[AM05] TaCr₂Mn (F4̄3m, no. 216): min. optical phonon freq. at Γ (imag. as negative) = 225.7 cm⁻¹
[rVV10] RuNO₂F₆ (Cmmm, no. 65), at 1.5 gigapascals (remark: doubtful: it relaxed to a cell whose proportions differ from the given one's by over 8%): min. optical phonon freq. at Γ (imag. as negative) = -26.50 cm⁻¹
[HSE] VIr3 (Pm-3m): min. optical phonon freq. at Γ (imag. as negative) = 118.2 cm⁻¹
[SevenNet-0 (machine-learned potential)] CoNi₃Cu₂Sn₂ (Fmmm, no. 69), at 1.5 gigapascals: min. optical phonon freq. at Γ (imag. as negative) = 40.03 cm⁻¹
[GFN1-xTB (tight binding)] GaN, shear strain of +4.5% between the [11̄00] and [112̄0] directions: min. optical phonon freq. at Γ (imag. as negative) = 96.72 cm⁻¹
[HISS] Hf₂Ta₂Al₃ (P6/mmm, no. 191): min. optical phonon freq. at Γ (imag. as negative) = 81.07 cm⁻¹
[r²SCAN+D3(BJ)-ATM] Li₂O (P4₂/mnm, no. 136), ε_biax = -1.2% in the (110) plane: min. optical phonon freq. at Γ (imag. as negative) = 131.8 cm⁻¹, average electronic part of the relative permittivity = 2.811, orientationally averaged refractive index in the long-wavelength limit = 1.677; vs measured: unstrained Li2O (Fm-3m): electronic permittivity 2.68 (infrared reflectivity); unstrained Li2O (antifluorite (C1), Fm-3m): refractive index 1.644 (at 589 nm)
[MACE-MPA-0+D3(BJ) (machine-learned potential)] La₆IrO₁₂ (R3̄, no. 148), uniaxially strained by +0.8% along [0001]: min. optical phonon freq. at Γ (imag. as negative) = 85.12 cm⁻¹
[GGA-PBEsol] Hf₄NbVC₆ (C2/m, no. 12): min. optical phonon freq. at Γ (imag. as negative) = 122.1 cm⁻¹
[EAM (force field)] ZrTiAu (I4mm, no. 107) (remark: doubtful: it relaxed to a cell whose proportions differ from the given one's by over 8%): min. optical phonon freq. at Γ (imag. as negative) = 84.62 cm⁻¹
[r²SCAN] Ga₃NPSb (P3m1, no. 156), at 4 gigapascals: min. optical phonon freq. at Γ (imag. as negative) = 45.66 cm⁻¹
[AM05] rock-salt TaC (Fm-3m), -1.5% biaxial strain in the (110) plane: min. optical phonon freq. at Γ (imag. as negative) = 571.9 cm⁻¹
[PET-MAD-S 1.6 (machine-learned potential)] NiPdAg₂O₄ (P2/m, no. 10): min. optical phonon freq. at Γ (imag. as negative) = -61.73 cm⁻¹
[GGA-PBEsol] Ti2CoPb (F-43m), on the lattice of Ti2CoAl: min. optical phonon freq. at Γ (imag. as negative) = 205.4 cm⁻¹
[r²SCAN+D3(BJ)] MgZnAsI (R-3m): min. optical phonon freq. at Γ (imag. as negative) = 31.26 cm⁻¹
[GGA-PBEsol] PdSnF₆ (R3̄, no. 148), ε_biax = +0.75% in the (0001) plane: min. optical phonon freq. at Γ (imag. as negative) = 50.52 cm⁻¹
[GGA-PBEsol] Ta₂V₃Mo (R3̄m, no. 166): min. optical phonon freq. at Γ (imag. as negative) = 153.0 cm⁻¹, ab-plane electron-phonon resistivity at room temperature = 21.53 uOhm cm, c-axis ρe-ph at room temperature = 16.31 uOhm cm, electron-phonon mass enhancement parameter λ = 0.217, electron mean free path (EMFP) at room temperature = 11.25 nm
[r²SCAN] HfSH₂ (Pmn2₁, no. 31): min. optical phonon freq. at Γ (imag. as negative) = 95.99 cm⁻¹
[rev-vdW-DF2] WMoS₄ (P6̄m2, no. 187), uniaxially strained by -2% along [112̄0]: min. optical phonon freq. at Γ (imag. as negative) = 28.75 cm⁻¹
[N12] Cd₃Hg₂S₄Te (Imm2, no. 44): min. optical phonon freq. at Γ (imag. as negative) = 27.08 cm⁻¹
[HSE] CaY₂InO (P4/mmm, no. 123): min. optical phonon freq. at Γ (imag. as negative) = 113.0 cm⁻¹
[MACE-MPA-0 (machine-learned potential)] Hg₄ZnSe₄Te (Imm2, no. 44): min. optical phonon freq. at Γ (imag. as negative) = 15.42 cm⁻¹
[GGA-PBEsol] SrPdAg4 (P-6m2), -3% biaxial strain in the (10-10) plane: min. optical phonon freq. at Γ (imag. as negative) = 53.20 cm⁻¹
[BEEF-vdW] ZrSe₂ (R3̄m, no. 166): min. optical phonon freq. at Γ (imag. as negative) = 89.10 cm⁻¹
[HSE] Cs₂GaScO₄ (P2/m, no. 10): min. optical phonon freq. at Γ (imag. as negative) = 11.58 cm⁻¹
[HSE] zircon LuVO₄, under biaxial strain of +2.4% in the (001) plane, other dimensions fixed: min. optical phonon freq. at Γ (imag. as negative) = 95.94 cm⁻¹
[HSE] Ag3Ga (Pm-3m), +0.8% biaxial strain in the (111) plane: min. optical phonon freq. at Γ (imag. as negative) = 81.15 cm⁻¹
[vdW-DF3-opt2] CaHOF (R3m, no. 160), under biaxial strain of +1.6% in the (0001) plane, other dimensions fixed: min. optical phonon freq. at Γ (imag. as negative) = 226.5 cm⁻¹
[GGA-PBEsol] MgZn₄O₅ (I4/m, no. 87): min. optical phonon freq. at Γ (imag. as negative) = 148.8 cm⁻¹
[HSE] Ca₃Ag₂Ga (P4/mmm, no. 123): min. optical phonon freq. at Γ (imag. as negative) = 61.47 cm⁻¹
[r²SCAN] Ti₂Pt₂GeSi (R3m, no. 160), under biaxial strain of -3% in the (0001) plane, other dimensions fixed: min. optical phonon freq. at Γ (imag. as negative) = 65.02 cm⁻¹, average electronic part of the relative permittivity = 16.31, orientationally averaged refractive index in the long-wavelength limit = 4.039
[HSE] In3Ga2P3As2 (Imm2), +2% biaxial strain in the (001) plane, other dimensions held: min. optical phonon freq. at Γ (imag. as negative) = 54.50 cm⁻¹